stibnite Sb2S3: calculated and measured properties

Static dielectric constant: expt.: 180 (stibnite, along c, 298 K, at 1 kHz); 15 (stibnite, in the basal plane, 298 K, at 1 kHz) | calculated: r2SCAN and r2SCAN+rVV10 67.8; PBEsol 70.6; HSE06 68; r2SCAN+D4 66.3; revPBE+D3 79.2; LDA 77.5; PBE0 80.6; r2SCAN+D3 68.1; r2SCAN+rVV10 67.8; PBE 56.4; r2SCAN 59.9; PBE+D3 74.8
Pressure slope of the gap: expt.: -70 meV/GPa | calculated: r2SCAN+rVV10 -48.8 meV/GPa
Density: expt.: 4.64 g/cm³ (black, 298 K); 4.5 g/cm³ (stibnite, specific gravity); 4.562 g/cm³ (orthorhombic, 298 K); 4.56 g/cm³ (stibnite) | calculated: HSEsol 4.66 g/cm³; HSE06+D3 4.581 g/cm³; r2SCAN+D4 4.53 g/cm³; r2SCAN+D3(BJ) 4.61 g/cm³; rev-vdW-DF2 4.61 g/cm³; r2SCAN+rVV10 4.56 g/cm³
Lattice thermal conductivity at 300 K: expt.: 1.3 W/(m K) (thermal conductivity, 300 K) | calculated: r2SCAN+rVV10 1.4 W/(m K); Boltzmann equation in r2SCAN+rVV10 1.35 W/(m K)
Direct gap: expt.: 1.72 eV (smallest direct gap, single crystal, optical absorption) | calculated: HSE06 1.96 eV; PBE 1.36 eV; r2SCAN+D3(BJ) 1.59 eV; PBE0 2.70 eV; MS2 1.59 eV; HSE12 2.19 eV; G₀W₀@HSE06, on the r2SCAN+rVV10 structure 2.18 eV; GW (G₀W₀@r2SCAN) 2.05 eV; r2SCAN 1.63 eV; LDA 1.14 eV; TASK 2.09 eV; PBEsol 1.20 eV; HSE06 with spin-orbit coupling, on the r2SCAN+rVV10 structure 1.85 eV; optB86b-vdW 1.28 eV
Formation energy: expt.: -36 kcal/mol, or -0.312 eV/atom (formation enthalpy, 298 K) | calculated: HSE06 -0.26 eV/atom; PBEsol -0.297 eV/atom; r2SCAN0 -0.285 eV/atom; MS2 -0.289 eV/atom; LDA -0.311 eV/atom; r2SCAN+rVV10 -0.319 eV/atom; PET-OMAD-S+D3(BJ) (machine-learned potential) -0.423 eV/atom; r2SCAN -0.306 eV/atom; revPBE+D3 -0.355 eV/atom; PBE0 -0.265 eV/atom; HSE06+D3 -0.304 eV/atom; PBE+D3 -0.322 eV/atom; PBE -0.264 eV/atom; r2SCAN+rVV10, corrected for spin-orbit coupling -0.309 eV/atom
Band gap: expt.: 1.7 eV (orthorhombic, 300 K); 1.72 eV (stibnite); 1.63 eV (300 K, direct) | calculated: mTASK, on the r2SCAN+rVV10 structure 2.05 eV; QSGW, on the r2SCAN+rVV10 structure 2.10 eV; PBE+D3 1.21 eV; LDA 1.15 eV; PBEsol 1.18 eV; r2SCAN+D3 1.49 eV; PBE 1.30 eV; OFR2 1.33 eV; r2SCAN-L 1.50 eV; DD-r2SCANH with spin-orbit coupling 1.81 eV; PBE0 2.56 eV; vdW-DF-cx 1.21 eV; G0W0 with spin-orbit coupling 1.86 eV; r2SCAN 1.54 eV
Electronic dielectric constant: expt.: 9.5 (along c, 320 K, infrared reflectance); 7.2 (orthorhombic, in the basal plane) | calculated: r2SCAN+rVV10 with independent particles and r2SCAN+rVV10's gap, on the r2SCAN+rVV10 structure 12.4; LDA 16.5; r2SCAN, on the r2SCAN+rVV10 structure 11.2; r2SCAN+D3 11.2; PBEsol 14.9; PBE 11; r2SCAN and r2SCAN+rVV10 11.2; PBE0 8.71; HSE06 8.98; r2SCAN 11.17; r2SCAN+rVV10 shifted to the HSE06 gap 11.4; r2SCAN+rVV10 and r2SCAN 11.14; PBE+D3 14.8; r2SCAN, on the r2SCAN+D4 structure 10.9
Cohesive energy: expt.: 3.12 eV per atom (heats of formation) | calculated: diffusion Monte Carlo, on the r2SCAN+rVV10 structure 3.04 eV/atom; diffusion Monte Carlo on cohesion (with LDA's fixed nodes) 3.11 eV/atom; RPA, on the r2SCAN+rVV10 structure 3.04 eV/atom; the RPA on formation and cohesion (on r2SCAN's orbitals) 3.04 eV/atom; r2SCAN+rVV10 3.28 eV/atom; r2SCAN 3.08 eV/atom
Bulk modulus: expt.: 27.2 GPa (300 K, synchrotron powder XRD); 26.9 GPa | calculated: optB86b-vdW, Reuss's bound, as under hydrostatic pressure 28.1 GPa; revPBE+D3, Reuss's bound, as under hydrostatic pressure 38.5 GPa; r2SCAN+D4 26.6 GPa; r2SCAN+D3, Reuss's bound, as under hydrostatic pressure 24.6 GPa; LDA, Reuss's bound, as under hydrostatic pressure 34.9 GPa; PBEsol 30.1 GPa; PBE0 17.2 GPa; PBEsol, Reuss's bound, as under hydrostatic pressure 26.3 GPa; r2SCAN 20.8 GPa; BEEF-vdW, Reuss's bound, as under hydrostatic pressure 13.3 GPa; r2SCAN+rVV10, Reuss's bound, as under hydrostatic pressure 25.1 GPa; PBE 15.9 GPa; SCAN, Reuss's bound, as under hydrostatic pressure 24 GPa; LDA 37.9 GPa